{"compound": "AsBaCsS4", "space_group": "Pnma", "lab value": "volume 29.52 Å³/atom (220 K, diffraction)", "method": "r²SCAN+rVV10", "mean atomic volume [Å³/atom]": 29.4}
{"compound": "HfIr4TiZn2", "space_group": "P4/mmm", "method": "DFT-r2SCAN", "mean atomic volume [Å³/atom]": 14.7}
{"compound": "Bi2HgRb4", "space_group": "R-3m", "method": "r²SCAN+rVV10", "mean atomic volume [Å³/atom]": 50.2}
{"compound": "GaO5SrTc", "space_group": "C2/c", "method": "DFT-r2SCAN", "mean atomic volume [Å³/atom]": 13.2}
{"compound": "Bi4F2OSr8", "space_group": "I4/mmm", "method": "r²SCAN+rVV10", "mean atomic volume [Å³/atom]": 29.6}
{"compound": "CGeHfNb", "space_group": "P-3m1", "method": "DFT-r2SCAN", "mean atomic volume [Å³/atom]": 15.1}
{"compound": "GePtSe", "space_group": "P213", "lab value": "GePtSe (Pca21): volume 18.24 Å³/atom (diffraction)", "method": "DFT-r2SCAN", "mean atomic volume [Å³/atom]": 18.6}
{"compound": "La2Na3PaSe6", "space_group": "C2/m", "method": "r²SCAN+rVV10", "mean atomic volume [Å³/atom]": 27.3}
{"compound": "Ba2S2Se2Ti", "space_group": "I4/mmm", "method": "r²SCAN+rVV10", "mean atomic volume [Å³/atom]": 26.5}
{"compound": "CO5PuTl", "space_group": "P63/mmc", "method": "DFT-r2SCAN", "mean atomic volume [Å³/atom]": 15.0}
{"compound": "C16H12O4Sn", "space_group": "P-421c", "method": "r²SCAN+rVV10", "mean atomic volume [Å³/atom]": 10.9}
{"compound": "F2NaO2U", "space_group": "P21/c", "method": "r²SCAN+U", "mean atomic volume [Å³/atom]": 15.1}
{"compound": "Cl5Li2Y", "space_group": "Cmcm", "method": "r²SCAN+rVV10", "mean atomic volume [Å³/atom]": 24.8}
{"compound": "Co2InZr2", "space_group": "Cmmm", "method": "DFT-r2SCAN", "mean atomic volume [Å³/atom]": 17.7}
{"compound": "Mg2NiIrO6", "space_group": "P21/c", "method": "r²SCAN+U", "mean atomic volume [Å³/atom]": 9.9}
{"compound": "Sn3Te2Se", "space_group": "P-3m1", "method": "r²SCAN+rVV10", "mean atomic volume [Å³/atom]": 29.9}